formula & symmetry & case & theory & remark & result & observed \\
\hline
CaCsH4Rb & I4mm & +4.5% shear strain between [100] and [001] & PBE0 & - & calculated direct gap E_g,dir 4.940 eV & - \\
Rb3InI4 & Cmmm & - & HSE & - & calculated direct gap E_g,dir 3.760 eV & - \\
S8Sn3Zr & R-3m & - & sX-LDA & - & calculated direct gap E_g,dir 0.960 eV & - \\
Co2P2Sr & P3221 & on the lattice of SrIr2P2 & HSE & - & calculated direct gap E_g,dir 0.657 eV & - \\
Cd2Pb3SeTe4 & R-3m & - & GW (G0W0@r²SCAN) & - & calculated direct gap E_g,dir 1.139 eV & - \\
FrTl2NbS4 & I-42m & -1.6% uniaxial strain along [110] & TASK & - & calculated direct gap E_g,dir 3.349 eV & - \\
RaSrSeTe & R3m & - & HSE & - & calculated direct gap E_g,dir 3.052 eV; orientationally averaged effective hole mass (harmonic average) 0.458 mₑ & - \\
GaNbO4 & C2/m & - & DD-PBE0 & - & calculated direct gap E_g,dir 6.062 eV & - \\
Ba2LaO6Ta & C2/m & - & M05 & - & calculated direct gap E_g,dir 6.354 eV & - \\
calcium ferrite-type In2O4Sr & - & +1.2% uniaxial strain along [001] & DD-r²SCANH & - & calculated direct gap E_g,dir 4.542 eV & unstrained In2O4Sr (tunnel structure, Pnma): band gap 3.6 eV \\
AgF6GaSn & P312 & at 10 GPa & rMGGAC & - & calculated direct gap E_g,dir 2.955 eV & - \\
AlIn3Sb4 & Amm2 & - & GGA-PBEsol & doubtful: the gap is so narrow that the bands may be crossed or inverted & calculated direct gap E_g,dir 0.019 eV & - \\
HNSr2 & R3m & on the lattice of Ba2NH & DD-RSH-CAM & - & calculated direct gap E_g,dir 3.253 eV & - \\
Al5P4Sb & R3m & +1% biaxial strain in the (0001) plane, other dimensions held & HSEsol & - & calculated direct gap E_g,dir 1.311 eV & - \\
MgO2Zn & I41/amd & -1.5% biaxial strain in the (001) plane & HSE & - & calculated direct gap E_g,dir 4.860 eV & MgO2Zn (alloy, P63mc): band gap 4.5 eV (film) \\
AlB2GaN4 & Amm2 & -2.25% biaxial strain in the (001) plane, other dimensions held & HSE & - & calculated direct gap E_g,dir 4.646 eV; strain energy 17.62 meV/atom; average in-plane stress (σ_xx + σ_yy)/2 (tensile > 0) -15.67 GPa & - \\
CdO6Ta2 & C2/m & - & HSE & - & calculated direct gap E_g,dir 5.460 eV & - \\
Ca2HSb & P4/nmm & - & HSE & - & calculated direct gap E_g,dir 1.812 eV & - \\
GeIn2Te & I-42d & -0.8% biaxial strain in the (001) plane & HISS & - & calculated direct gap E_g,dir 0.814 eV; strain energy 0.898 meV/atom; average in-plane stress (σ_xx + σ_yy)/2 (tensile > 0) -0.568 GPa & - \\
CsRb2Ir3S6 & Cm & +2% biaxial strain in the (001) plane, other dimensions held & r²SCAN & - & calculated direct gap E_g,dir 1.664 eV & - \\
As2Se3 & C2/m & -0.5% uniaxial strain along [010] & TASK & - & calculated direct gap E_g,dir 1.132 eV & unstrained As2Se3 (phase not stated): smallest direct gap 2.2 eV (single crystal, optical absorption and photoconduction) \\
O2Sr & Immm & +2% uniaxial strain along [100] & GLLB-SC & - & calculated direct gap E_g,dir 5.012 eV & - \\
KVOBr3Cl & P1 & -0.75% biaxial strain in the (001) plane & HSE & - & calculated direct gap E_g,dir 2.075 eV & - \\
Ba3CaSe4 & P4/mmm & - & r²SCAN & - & calculated direct gap E_g,dir 2.303 eV & - \\